tantalum palladium sulfide Ta2PdS6 (space group C2/m), -0.75% equibiaxial strain in (001)
functional: r2SCAN+D3(BJ)
longest distance from Ta to its first shell of neighbours: 2.605 Å
strain normal to the (001) plane: 0.216 %

lithium niobium ruthenium silicide LiNbRuSi (space group F-43m)
functional: r2SCAN
remark: without LO-TO splitting
top optical phonon: 474 cm⁻¹

magnesium beryllium zinc sulfide MgBe2Zn2S5 (space group R3m), -1% equibiaxial strain in (10-10)
functional: PBEsol
theoretical band gap: 2.66 eV

scandium manganese gold carbide Sc2MnAuC (space group P4/mmm)
functional: HSE06
remark: not the ground state; doubtful
largest spin moment on one atom: 3.252 μB

Ag2HgSnSTe3 (space group Cm), +0.8% equibiaxial strain in (010)
functional: OFR2
energy relative to the unstrained cell: 0.647 meV/atom
mean in-plane stress, positive in tension: 0.491 GPa

ordered In0.875Al0.125Sb (space group Amm2), [010] axis strained uniaxially by -3%
functional: r2SCAN
volume: 33.9 Å³ per atom

hafnium sulfide HfS2 (space group P63/mmc)
functional: HSE06+D3
theoretical smallest direct gap: 1.863 eV
energy relative to the Fd-3m structure: 225.1 meV/atom

C6H4BrNO (space group P21), at 4 GPa
functional: r2SCAN+D3(BJ)
volume: 9.6 Å³ per atom
experiment: C6H4BrNO (P21) at ambient pressure: volume = 11.84 Å³/atom (100 K, diffraction)

intermetallic FeMnPtAu5 (space group Pmm2)
functional: rev-vdW-DF2
net moment: 0.90 μB per atom

intermetallic Fe3CoPtNi (space group P4mm)
functional: AM05
theoretical band gap: 0.00 eV

Pb4SnSe3Te2 (space group I4mm), -2% equibiaxial strain in (001)
functional: TASK
theoretical band gap: 1.00 eV

cubic perovskite TlNiF3
functional: HSE06
remark: not the ground state
bulk modulus: 81 GPa